First-principles data

[DFT-HSE06] KCuS in Pnma, #62 (remark: with a line 87% as strong at 160 cm⁻¹): HSE06 phonon frequency ω of the strongest Raman-active mode with 150 < ω < 450 cm⁻¹ = 337 cm^-1
[HSE06+D3] Tl3PrS3 in R-3, #148, window: 150 450 (remark: relaxed again to a volume 10% smaller than its try's): HSE06 phonon frequency ω of the strongest Raman-active mode with 150 < ω < 450 cm⁻¹ = 153 cm^-1, absolute Raman efficiency of the dominant line in the 150 to 450 cm⁻¹ window at the HSE06 level = 1165.8 10⁻⁹ per cm and steradian, total Raman scattering efficiency in the 150–450 cm⁻¹ range (HSE06, LO modes excluded) = 2823.7 10⁻⁹ per cm and steradian, area of the most intense Raman band in the 150–450 cm⁻¹ range as a percentage of the full-spectrum area (HSE06) = 20 %, HSE06 maximum zone-center phonon frequency without the non-analytical term correction = 292 cm^-1
[DFT-HSE06] tolovkite (IrSbS) in P213 (remark: with a line 95% as strong at 172 cm⁻¹): HSE06 phonon frequency ω of the strongest Raman-active mode with 150 < ω < 450 cm⁻¹ = 355 cm^-1
[DFT-HSE06] ZnGaAsS in R3m, #160 (remark: with a line 94% as strong at 282 cm⁻¹): HSE06 phonon frequency ω of the strongest Raman-active mode with 150 < ω < 450 cm⁻¹ = 202 cm^-1
[DFT-HSE06] Li2GaAlS4 in I-4, #82, window: 150 450: HSE06 phonon frequency ω of the strongest Raman-active mode with 150 < ω < 450 cm⁻¹ = 284 cm^-1, absolute Raman efficiency of the dominant line in the 150 to 450 cm⁻¹ window at the HSE06 level = 260.1 10⁻⁹ per cm and steradian, total Raman scattering efficiency in the 150–450 cm⁻¹ range (HSE06, LO modes excluded) = 445.2 10⁻⁹ per cm and steradian, area of the most intense Raman band in the 150–450 cm⁻¹ range as a percentage of the full-spectrum area (HSE06) = 54 %, HSE06 maximum zone-center phonon frequency without the non-analytical term correction = 440 cm^-1
[DFT-HSE06] K3AsS3 in P2_13, #198, window: 150 450: HSE06 phonon frequency ω of the strongest Raman-active mode with 150 < ω < 450 cm⁻¹ = 372 cm^-1, absolute Raman efficiency of the dominant line in the 150 to 450 cm⁻¹ window at the HSE06 level = 190.5 10⁻⁹ per cm and steradian, total Raman scattering efficiency in the 150–450 cm⁻¹ range (HSE06, LO modes excluded) = 539.4 10⁻⁹ per cm and steradian, area of the most intense Raman band in the 150–450 cm⁻¹ range as a percentage of the full-spectrum area (HSE06) = 25 %, HSE06 maximum zone-center phonon frequency without the non-analytical term correction = 378 cm^-1
[DFT-HSE06] Ag3AsS3 in R3c, window: 150 450: HSE06 phonon frequency ω of the strongest Raman-active mode with 150 < ω < 450 cm⁻¹ = 375 cm^-1, absolute Raman efficiency of the dominant line in the 150 to 450 cm⁻¹ window at the HSE06 level = 1617.1 10⁻⁹ per cm and steradian, total Raman scattering efficiency in the 150–450 cm⁻¹ range (HSE06, LO modes excluded) = 3313.1 10⁻⁹ per cm and steradian, area of the most intense Raman band in the 150–450 cm⁻¹ range as a percentage of the full-spectrum area (HSE06) = 44 %, HSE06 maximum zone-center phonon frequency without the non-analytical term correction = 382 cm^-1; vs observed: highest zone-centre phonon 364 cm⁻¹ (powder, 77 K, infrared absorption)
[DFT-HSE06] Ag2MgSiS4 in Pc, #7, window: 150 450: HSE06 phonon frequency ω of the strongest Raman-active mode with 150 < ω < 450 cm⁻¹ = 403 cm^-1, absolute Raman efficiency of the dominant line in the 150 to 450 cm⁻¹ window at the HSE06 level = 213.3 10⁻⁹ per cm and steradian, total Raman scattering efficiency in the 150–450 cm⁻¹ range (HSE06, LO modes excluded) = 707.7 10⁻⁹ per cm and steradian, area of the most intense Raman band in the 150–450 cm⁻¹ range as a percentage of the full-spectrum area (HSE06) = 24 %, HSE06 maximum zone-center phonon frequency without the non-analytical term correction = 527 cm^-1